1. Hf2TaRu (P4/mmm): TM atomic volume 18.2 Å³ per atom
2. Cd2Zn2Hg2S3Se3 (P1): DFT-r2SCAN atomic volume 25.2 Å³ per atom
3. CuTa2O6 (P42/mnm): DFT-PBEsol atomic volume 11.3 Å³ per atom
4. Rh7Au2 (P-31m): DFT (LDA) atomic volume 14.0 Å³ per atom
5. Mo3S2Se4 (P3m1): r2SCAN+D3(BJ) atomic volume 20.2 Å³ per atom
6. CO2 (P42/mnm), at 4 GPa: r2SCAN+D3(BJ) atomic volume 11.3 Å³ per atom [measured: CO2 (Pa-3) at ambient pressure: volume = 14.82 Å³/atom (150 K, diffraction)]
7. rock-salt SnP (Fm-3m): MS-B86bl atomic volume 21.5 Å³ per atom
8. γ-glycine (C2H5NO2) (P31): rVV10 atomic volume 7.7 Å³ per atom [measured: volume = 7.80 Å³/atom (173 K, diffraction)]